DFT results

Crystal	Space group	Method	Remark	Formation energy [eV/atom]	observed
magnesium gallium selenide (MgGa2Se4)	P-42m	LDA	-	-0.75	-
TiNbSi3C5	P3m1	r2SCAN	-	-0.13	-
Li5InF8	I-4m2	r2SCAN	-	-3.03	-
ZrNbWN3	P-3m1	MS-PBEl	-	-0.78	-
Zr2C	P-3m1	r2SCAN	-	-0.73	-
stannite-type Cu2CdSnTe4	-	LAK	doubtful: it includes the strain energy of another functional's geometry	-0.30	-
Mo2N	Pmmn	LAK	doubtful: it includes the strain energy of another functional's geometry	-0.30	Mo2N (I41/amd): formation enthalpy -0.2405 eV/atom (powder, 298 K, combustion calorimetry)
NaTaO2	P63/mmc	r2SCAN+D3(BJ)	-	-2.49	-
TaIrCoAl	P4mm	r2SCAN	-	-0.58	-
Cs2K2BeAs2	R-3m	optB88-vdW	doubtful: it includes the strain energy of another functional's geometry	-0.52	-
PtI2Br2	P2/m	HSE06+D3(BJ)	-	-0.42	-
CaTiTeO6	P312	r2SCAN	-	-2.45	-